With GW (G0W0 from PBE), we obtain for cubic perovskite lead(II) titanate a calculated Eg of 2.82 eV. With PBE, we obtain for FeCoPt6 [P4mm] a density of states within about 0.4 eV of the Fermi energy of 1.194 states/eV per atom and a maximum site-projected spin moment of 3.192 Bohr magnetons. Calculations on Hg3Sb2 [Pn-3m] with PBEsol yield a density of states within about 0.2 eV of the Fermi energy of 0.368 states/eV per atom. With PBE, we obtain for Pb2TiSnO6 [Amm2] a longest Ti–neighbour distance in the first coordination sphere of 2.037 Å. With PBE, we obtain for InGa5P6 [Cm] (under biaxial strain of +3% in the (001) plane, other dimensions fixed) a minimum optical phonon frequency ω_min at the Γ point (imaginary modes negative) of 62.52 cm^-1. With PBE+D3(BJ), we obtain for MoReP2Cl2 [Cm] (under biaxial strain of -4.5% in the (100) plane, other dimensions fixed) a mean distance to the closest neighbouring atom of 2.385 Å, a shortest bond length from Mo to its first coordination sphere of 2.389 Å and a longest Mo–neighbour distance in the first coordination sphere of 2.474 Å. Calculations on Zr3Mo3Si2 [R32] with PET-OMAD-S (machine-learned potential) yield an elastic tensor component C44 of 87.73 GPa. With PET-OMat-S (machine-learned potential), we obtain for PdAg4Cd2In [R-3m] (at 1.5 GPa) a mean atomic volume of 18.6 Å³ per atom. Calculations on Cr3Fe3Ga2 [Amm2] with SevenNet-l3i5 (machine-learned potential) (remark: doubtful: it relaxed to a cell whose proportions differ from the given one's by over 8%) yield a G_VRH of 38.37 GPa and a VRH-averaged elastic modulus E of 107.1 GPa. Calculations on Cs2Na2OBr2 [I4/mmm] with HSE06@PBE yield a calculated minimum direct band gap of 2.395 eV. Calculations on CuPbF6 [P-1] with r²SCAN yield a calculated Eg of 0.00 eV. With PET-OMAD-S (machine-learned potential), we obtain for titanium(III) nitride [Fm-3m] (at 9 gigapascals) a mean atomic volume of 9.0 Å³ per atom. In the lab, TiN (Fm-3m) at ambient pressure shows a volume of 9.49 Å³/atom (diffraction). Calculations on BaCaTi2O6 [Amm2] with PBE (remark: doubtful: it includes the strain energy of another functional's geometry) yield a formation energy from the elements of -3.06 eV/atom. Calculations on Al2BN3 [P3m1] (at 6 GPa) with PBEsol yield a hole eff. mass (directional harmonic avg.) of 0.859 m_e. With revPBE, we obtain for Sr3Hf2SnO9 [P-3m1] a mean atomic volume of 14.5 Å³ per atom. With PW91, we obtain for Si4C3Ge [P6_3mc] a calculated Eg of 0.00 eV. With PBE, we obtain for ZrAlB4 [Pmmm] (ε_biax = -1% in the (001) plane) a calculated Eg of 0.00 eV. Calculations on PbGeAs2 [R3m] with PET-OMAD-S (machine-learned potential) (remark: doubtful: it includes the strain energy of another functional's geometry) yield a formation energy from the elements of 0.11 eV/atom. Calculations on InTaSe4 [Cmmm] with MACE-MPA-0 (machine-learned potential) yield a formation energy from the elements of -0.46 eV/atom. With PBE, we obtain for SrMg [Pm-3m] (at 4 gigapascals) a density of states within about 0.2 eV of the Fermi energy of 0.778 states/eV per atom and an average Fermi velocity of 4.791 10⁵ m/s. With GW (G0W0 from PBE), we obtain for tausonite (strontium titanium trioxide) (under biaxial strain of -3% in the (111) plane, other dimensions fixed) a calculated minimum direct band gap of 3.670 eV. Measurements on unstrained SrTiO3 (cubic perovskite, Pm-3m) find a smallest direct gap of 3.77 eV (single crystal, 300 K, spectroscopic ellipsometry). Calculations on FeCoPtNi [Pmmm] (ε_biax = +2% in the (001) plane) with PBEsol yield a density of states within about 0.2 eV of the Fermi energy of 0.768 states/eV per atom, a DOS spin polarization near EF of -49.48 %, a maximum site-projected spin moment of 2.852 Bohr magnetons, a strain energy per atom of 9.695 meV/atom and an average in-plane stress (tensile positive) of 6.415 GPa. With LDA, we obtain for SiGe7 [P-43m] (ε_biax = +1.6% in the (111) plane) a mean atomic volume of 22.1 Å³ per atom. With r2SCAN+rVV10, we obtain for AgCu3O2 [R-3m] an incompressibility of 91 GPa. Calculations on SnSiC2 [P3m1] (under biaxial strain of -2.25% in the (0001) plane, other dimensions fixed) with MACE-MPA-0 (machine-learned potential) (remark: without LO-TO splitting) yield an ω_max(Γ) of 743 cm^-1. Calculations on NaIrSi3 [I4mm] with SevenNet-0 (machine-learned potential) (remark: doubtful: it relaxed to a cell whose proportions differ from the given one's by over 8%) yield a formation energy from the elements of -0.36 eV/atom. Calculations on Zn7S6Se [Imm2] (-1.5% biaxial strain in the (001) plane, other dimensions held) with PBEsol yield an electron effective mass m* of 0.16 m_e. With PBE, we obtain for In4B3P7 [R3m] a mean atomic volume of 19.7 Å³ per atom. Calculations on AuInTe2 [R3m] with PBE yield a mean atomic volume of 34.8 Å³ per atom. Calculations on CuZr [Cm] (+1% biaxial strain in the (001) plane) with r²SCAN yield a longest Zr–neighbour distance in the first coordination sphere of 3.379 Å and a strain perpendicular to the (001) plane of -1.139 %. Calculations on GeSi2 [Cm] (+1.6% strain along [010], no Poisson relaxation) with PBE yield a hole eff. mass (directional harmonic avg.) of 0.246 m_e, a strain energy per atom of 2.493 meV/atom and a longitudinal stress in uniaxial tension (+) or compression (−) of 2.135 GPa. With r²SCAN, we obtain for Ni2GeO4 [Fd-3m] (+1.6% biaxial strain in the (001) plane) an electron effective mass m* of 0.36 m_e.